Computed values

## rhombohedral GeRu4Si3 (space group R3, rhombohedral), -2.4% uniaxial strain along [1-100]
HSE results
lattice parameter c: 8.287 angstrom
calculated density: 8.954 g/cm³
mean NN distance: 2.370 angstrom
minimum first-shell distance around Ge: 2.415 angstrom
distance from germanium to the furthest atom in its first coordination sphere: 2.983 angstrom
mean ε_trans: 0.671 %

## tetragonal IrNdSb (space group I41md, tetragonal)
GGA-PBEsol results
average volume per atom: 23 Å³/atom

## monoclinic Fe5S8V (space group Pm, monoclinic), -2.4% biaxial strain in the (001) plane, other dimensions held
CHGNet 0.3.0 (machine-learned potential) results
E_strained − E_unstrained: 6.217 meV atom⁻¹
⟨σ_∥⟩ (tension positive): -2.508 GPa

## Rb3RhH6 (space group Fm-3m)
HSEsol results
calculated energy band gap: 4.6 eV

## HfIrPd (space group Cmcm)
GGA-PBEsol results
θ_D from the mean sound velocity: 264.3 K

## cubic CdY (space group Pm-3m, cubic)
PET-MAD-S 1.6 (machine-learned potential) results
average volume per atom: 26 Å³/atom
experimental value: volume 25.72 Å³/atom (diffraction)

## anatase titanium dioxide, -0.5% uniaxial strain along [100]
HSE06+BSE results
binding energy of the lowest Q = 0 exciton: 0.362 eV
lowest bright exciton energy: 3.686 eV
absorption edge at α = 10 μm⁻¹: 3.539 eV
reflectivity at 589 nm: 19.17 %
real part of the complex refractive index at 589 nm: 2.558
experimental value: TiO2 (I41/amd): exciton binding 0.18 eV (for the direct exciton, relative to the direct gap, at 20 K, by photoemission and ellipsometry, on an n-doped single crystal); unstrained TiO2 (anatase, I41/amd): refractive index 2.52 (powder, pigment)

## tetragonal CoMnZn2 (space group I4/mmm, tetragonal), at 6 GPa
DFT-LDA results
calculated energy band gap: 0.0 eV

## B2 CuPd (space group Pm-3m, cubic)
mBEEF results
near-Fermi-level density of states (DOS, window half-width ≈ 0.2 eV): 0.916 states/eV per atom
average v_F: 3.176 10⁵ m/s

## monoclinic Pt2S6SeTeW2 (space group Cm, monoclinic)
HSE results
calculated energy band gap: 0.0 eV

## orthorhombic CrTa11 (space group Cmmm, orthorhombic), +2.4% biaxial strain in the (001) plane, other dimensions held
GGA-PBEsol results
near-Fermi-level density of states (DOS, window half-width ≈ 0.4 eV): 1.309 states/eV per atom
E_strained − E_unstrained: 26.68 meV atom⁻¹
⟨σ_∥⟩ (tension positive): 9.847 GPa

## PuSe2 (space group P4/nmm), +0.5% biaxial strain in the (001) plane
GGA-PBEsol results
near-Fermi-level density of states (DOS, window half-width ≈ 0.2 eV): 2.113 states/eV per atom
electron spin polarization in an energy window around E_F: 92.91 %
largest local magnetic moment (spin contribution): 4.780 μ_B
E_strained − E_unstrained: 0.636 meV atom⁻¹
⟨σ_∥⟩ (tension positive): 0.898 GPa